Computed values

compound	space group	case	method	remark	result	observed
TaMo7	P4/mmm	uniaxial strain ε = -2.4% along [110]	DFT (PBEsol)	doubtful	DOS within ~0.2 eV of EF 0.508 states/eV per atom	-
CsZnP	P-6m2	uniaxial strain ε = -1.6% along [1-100]	PBEsol+D3(BJ)	-	cell volume per atom 25.9 A^3/atom	-
MoSe2	C2/m	+1.5% biaxial strain in the (100) plane	DFT-LDA	-	cell volume per atom 19.8 A^3/atom	-
SnTaVS6	P-31m	-	rev-vdW-DF2	not the ground state	DOS within ~0.4 eV of EF 0.469 states/eV per atom; spin polarization near the Fermi level 41.36 %; largest local magnetic moment (spin contribution) 0.705 Bohr magnetons; total-energy difference E − E(ordered P312) 11.63 meV atom⁻¹	-
PbSnS2	P4/mmm	-	r2SCAN meta-GGA	-	calculated E_gap 0.00 eV	PbSnS2 (Pnma): optical gap = 1.05 eV
BaAl4O7	C2/c	+3.6% [001] uniaxial strain, lateral dimensions fixed	r2SCAN-L	-	calculated E_gap 4.02 eV	-
C28H16S2	P21/c	1.5 GPa	r2SCAN+D3(BJ)	-	cell volume per atom 9.1 A^3/atom	C28H16S2 (P21/c) at ambient pressure: volume = 10.14 Å³/atom (113 K, diffraction)
SrCd3Al2	P6/mmm	-	DFT (PBEsol)	-	cell volume per atom 22.8 A^3/atom	-
Ba2RuFeO6	I4/mmm	-	PBEsol+DMFT	-	calculated E_gap 1.01 eV	-
Na5AgAs2S8	Pm	uniaxial strain ε = -0.75% along [010]	r2SCAN meta-GGA	doubtful	electron effective mass 0.46 m_e	-
C16H8N2	P-1	1 GPa	DD-r2SCANH	-	calculated lowest direct bandgap 2.846 eV	-
Ba2Ru3O8	C2/m	-	r2SCAN meta-GGA	-	cell volume per atom 14.8 A^3/atom	-